DFT results

Calculations on monoclinic HfMoNbO8Zr (P2) with GGA-PBEsol yield a net magnetic moment μ of 0.2 Bohr magnetons per atom.

Calculations on monoclinic HgMnS2 (Cm) (lattice parameters set to CdMnS2 values) with GGA-PBE yield a net magnetic moment μ of 0.0 Bohr magnetons per atom.

Calculations on tetragonal AlCoMnNi (P4mm) (under +0.75% shear between [110] and [001]) with GGA-PBE yield a net magnetic moment μ of 1.1 Bohr magnetons per atom. Experiment gives unstrained AlCoMnNi (alloy, Pm-3m) a saturation moment per atom of 1.225 μB (magnetometry).

Calculations on orthorhombic BCoLaNi2 (Imma) with GGA-PBE yield a net magnetic moment μ of 0.0 Bohr magnetons per atom.

Calculations on L10 CoPd with WC yield a net magnetic moment μ of 1.1 Bohr magnetons per atom. Experimentally, CoPd (Fm-3m) has a saturation moment per atom of 1.16 μB (extrapolated to 0 K and infinite field, magnetic induction).

Calculations on cubic Fe3NRh (Pm-3m) with DFT-LDA (remark: doubtful) yield a net magnetic moment μ of 1.1 Bohr magnetons per atom. Experimentally, it has a saturation moment per atom of 1.66 μB (powder, saturation magnetisation).

With r²SCAN, we obtain for Mn3Co3Pt2 (P4mm) (+2% biaxial strain in the (001) plane, other dimensions held) (remark: not the ground state) a net magnetic moment μ of 2.3 Bohr magnetons per atom.

With GGA-PBE, we obtain for orthorhombic CoFe2Pt (Amm2) (+1.5% uniaxial strain parallel to [001]) a net magnetic moment μ of 1.9 Bohr magnetons per atom.

With DFT-LDA, we obtain for rhombohedral AuO2V (R-3m) (remark: doubtful: it relaxed to a cell whose proportions differ from the given one's by over 8%) a net magnetic moment μ of 0.2 Bohr magnetons per atom.

Calculations on InMnZrF7 (Cmcm) with PBE+U yield a net magnetic moment μ of 0.5 Bohr magnetons per atom.

With GGA-PBE, we obtain for trigonal Cr5Te8 (P-3m1) (under biaxial strain of -2% in the (0001) plane) a net magnetic moment μ of 1.1 Bohr magnetons per atom. Measurements on unstrained CrTe1.6 (alloy, C2/m) find a saturation moment per atom of 0.9231 μB (saturation magnetization).

Calculations on MnPt (P4/mmm) (+3% biaxial strain in the (001) plane) with GGA-PBE yield a net magnetic moment μ of 0.0 Bohr magnetons per atom.